DFT results

r2SCAN+rVV10 run on (0001)-oriented LiLa3Y3Al3Se14 surface [P3, no. 143] finished: surface energy σ = 0.75 J m⁻²
r2SCAN meta-GGA run on PbBi6O12 [P-1], (001) surface finished: surface energy σ = 0.28 J m⁻²
r2SCAN meta-GGA run on MgGa2GeN4 [I-42m, no. 121] finished: r2SCAN Boltzmann-transport lattice thermal conductivity κl along the best-conducting direction at 300 K = 91.73 W/m·K
HSE06 hybrid DFT run on Rb3MoN3 [C2/m] finished: E_f = -0.26 eV atom⁻¹
r2SCAN meta-GGA run on Tb3Cu3Sb4 [I-43d, no. 220] finished: clamped-ion dielectric permittivity ε(∞) = 22.91, lowest optical phonon frequency at Γ = 65 cm⁻¹, frequency of the highest optical mode at the Γ point (LO–TO splitting included) = 205 cm⁻¹
r2SCAN meta-GGA run on ScTi3C4 [Cmmm, no. 65] finished: E_f = -0.80 eV atom⁻¹
r2SCAN meta-GGA run on (11-20)-oriented Ca2Mg2Cu6Zn9 surface [R-3m, no. 166] finished: surface energy σ = 1.14 J m⁻²
r2SCAN+U run on TbBiV2W2O12 [P21, no. 4] finished: atomic volume = 11.9 Å³/atom
r2SCAN meta-GGA run on ScTi3N4 [Pm-3m] finished: E_f = -1.98 eV atom⁻¹
a calculation of effective masses (r2SCAN on HSE06's structure, without spin-orbit coupling) run on Li2InGeO3N [Pmn21, no. 31] finished: energy separation between the CBM and the opposite-spin conduction band edge = 0.00 eV, energy separation to the next conduction band at the CBM = 2.12 eV, smallest separation ΔE_min to the next band for near-edge hole states = 0.00 eV, minimum eigenvalue of the hole effective-mass tensor = 1.53 mₑ, mh* along the heaviest direction = 28.21 mₑ, depth of the highest opposite-spin valence state below the valence band maximum = 0.00 eV
Boltzmann equation in r2SCAN run on PbThMo10Re2Se6S10 [P-1, no. 2], temperature: 300 finished: κl,avg at T = 300 K (r²SCAN) = 0.68 W/m·K, lattice contribution to the thermal conductivity along the least conducting axis at 300 K, calculated by solving the BTE with the r²SCAN functional = 0.56 W/m·K, max-to-min anisotropy ratio of the phonon thermal conductivity at 300 K from r²SCAN BTE calculations = 1.54, mean fractional phonon linewidth ⟨Γ/ω⟩ at T = 300 K from r²SCAN = 2.1 %, relative coherence contribution to the lattice thermal conductivity at 300 K (BTE, r2SCAN) = 21.59 %
HSE06 hybrid DFT run on strontium germanate [Pm-3m, no. 221] finished: calculated band gap = 2.08 eV; vs experiment: band gap 2.7 eV (cubic perovskite)